Experiment gives GaCuO2 (R-3m) a volume of 11.32 Å³/atom (diffraction). PET-OMat-S (machine-learned potential) predicts that 2H delafossite GaCuO2 has a volume of 11.4 Å³ per atom.

EAM (force field) gives TiWAl6 in Cmmm (remark: doubtful: it relaxed to a cell whose proportions differ from the given one's by over 8%) a volume of 16.8 Å³ per atom.